ReMo3S4Se4 (space group No. 6), (001)-plane biaxial strain: +2.4% / PBE+D3(BJ) / cell volume per atom: 19.0 Å^3/atom
Sn4SSeTe6 (space group No. 156) / rev-vdW-DF2 / cell volume per atom: 29.6 Å^3/atom
ZrMg2GeN4 (space group No. 8) / optB88-vdW / cell volume per atom: 15.7 Å^3/atom
MgZn3O4 (space group P3m1), +2% uniaxial strain along [0001] / PBE / hole effective mass (harmonic mean over directions): 0.659 m_e
TaSi3C2Ge2 (space group Pm), -0.8% uniaxial strain along [100] / PBE / longest C–neighbour distance in the first coordination sphere: 1.891 angstrom
intermetallic CrGa4 (space group No. 229) / rVV10 (remark: doubtful: it includes the strain energy of another functional's geometry) / formation energy from the elements: -0.13 eV atom⁻¹
zinc-blende GaP (space group F-43m) / MACE-MPA-0 (machine-learned potential) / formation energy from the elements: -0.43 eV atom⁻¹ [measured: formation enthalpy = -24.4 kcal/mol, or -0.529 eV/atom (sphalerite, 298 K, dissociation pressure)]
MnZnSnO4 (manganese zinc tin oxide) (space group No. 62) / PBE+U / formation energy from the elements: -1.83 eV atom⁻¹
CsRbLi4Cl6 (cesium rubidium lithium chloride) (space group No. 12) / LDA / hole effective mass (harmonic mean over directions): 1.204 m_e
Ti3N2O3 (space group No. 36), (001)-plane biaxial strain: +2.4% / AM05 / hole effective mass (harmonic mean over directions): 1.445 m_e
rutile TiO2 (space group P42/mnm), +1% uniaxial strain along [100] / revPBE / E_strained − E_unstrained: 0.452 meV/atom / σ_uniaxial (tensile > 0): 1.341 GPa
HfZr2SnS8 (space group Cm) / PBE+D3(BJ) / cell volume per atom: 22.1 Å^3/atom
SnZn2GeO6 (space group No. 146), (10-10)-plane biaxial strain: +1.6% / PBE / theoretical band gap: 1.13 eV
intermetallic NbMo2 (space group No. 164), (0001)-plane biaxial strain: +1.2% / r2SCAN / frequency of the lowest Γ-point optical mode (negative values denote imaginary frequencies): 194.1 1/cm
TaTi3Si4 (tantalum titanium silicide) (space group No. 47) / r2SCAN / a: 3.577 angstrom / b lattice parameter: 4.397 angstrom / unit cell dimension c: 7.536 angstrom / mass density: 6.120 g/cc / nearest-neighbor distance averaged over all atoms: 2.592 angstrom / shortest Ti–neighbor distance in the first coordination shell: 2.576 angstrom
Ti2N2O (space group No. 36), uniaxially strained by +2% along [100] / PBE (remark: doubtful) / hole effective mass (harmonic mean over directions): 1.887 m_e
AlB2-type YB2 (space group No. 191), (0001)-plane biaxial strain: +2% / PBE / frequency of the lowest Γ-point optical mode (negative values denote imaginary frequencies): 340.9 1/cm
fluorite-type NiSi2, uniaxially strained by -4.5% along [001] / RPBE / theoretical band gap: 0.00 eV
Pb2AsNbO6 (space group No. 25) / LAK (remark: doubtful: it includes the strain energy of another functional's geometry) / formation energy from the elements: -1.83 eV atom⁻¹
alpha-CsCl (space group Pm-3m), +1% biaxial strain in the (001) plane / GW (G0W0 from PBE) / theoretical min. direct gap: 7.379 eV [measured: unstrained CsCl (CsCl type, Pm-3m): band gap = 8.3 eV (mostly low-temperature values)]
intermetallic PdNi3 (space group No. 65), (100)-plane biaxial strain: -3.6% / PBE / DOS within ~0.2 eV of EF: 1.508 states/eV per atom / spin polarization near the Fermi level: -75.28 % / largest atomic spin magnetic moment: 0.744 μB
alpha-Si3N4 (space group No. 159), uniaxially strained by -0.5% along [11-20] / PET-OMAD-S (machine-learned potential) / cell volume per atom: 10.5 Å^3/atom [measured: unstrained Si3N4 (P31c): volume = 10.49 Å³/atom (diffraction)]
demicheleite-(Cl) (BiSCl) (space group Pnma) / r2SCAN+D3(BJ) / longest Cl–neighbour distance in the first coordination sphere: 2.908 angstrom
zinc-blende AlP (space group No. 216), (001)-plane biaxial strain: -1.6% / PBE+D3(BJ) / frequency of the lowest Γ-point optical mode (negative values denote imaginary frequencies): 453.3 1/cm
Ru4SiPd (space group No. 187) / PBE / cell volume per atom: 14.0 Å^3/atom
L12 Al3Y (space group No. 221) / MACE-MPA-0 (machine-learned potential) / longitudinal acoustic velocity (polycrystalline average): 6.519 km/s / isotropic aggregate VS: 4.081 km/s / Debye temperature ΘD from the average sound velocity: 497.9 K
zinc-blende ZnSe / PBE / G_VRH: 26.99 GPa / isotropic Young's modulus in the Voigt–Reuss–Hill (VRH) scheme: 69.90 GPa / second-order elastic constant C11: 79.83 GPa / second-order elastic constant C12: 45.32 GPa / second-order elastic constant C44: 36.42 GPa [measured: shear modulus = 29.1 GPa, Young's modulus = 70 GPa, C11 = 82.6 GPa (298 K), C12 = 50.2 GPa (cubic, single crystal, 298 K), C44 = 41.2 GPa]
intermetallic Zr3Ag3In2 (space group No. 25) / LDA (remark: doubtful: it includes the strain energy of another functional's geometry) / formation energy from the elements: -0.08 eV atom⁻¹
vacancy-ordered double perovskite SnCs2Cl6 / r2SCAN / cell volume per atom: 32.0 Å^3/atom [measured: volume = 30.97 Å³/atom (diffraction)]
HfS2 (hafnium sulfide), atomically thin sheet / RPBE / E_vac − E_VBM: 6.43 eV
YInAl2N4 (yttrium indium aluminum nitride) (space group No. 10) / HSE03 / theoretical min. direct gap: 2.472 eV
CaF2 (space group Fm-3m), +0.5% biaxial strain in the (001) plane / PBE / mass density: 3.070 g/cc / nearest-neighbor distance averaged over all atoms: 2.394 angstrom / shortest Ca–neighbor distance in the first coordination shell: 2.394 angstrom / longest Ca–neighbour distance in the first coordination sphere: 2.394 angstrom / lattice strain perpendicular to the (001) planes: -0.258 % [measured: unstrained CaF2 (CaF2 type, Fm-3m): density = 3.18 g/cm³]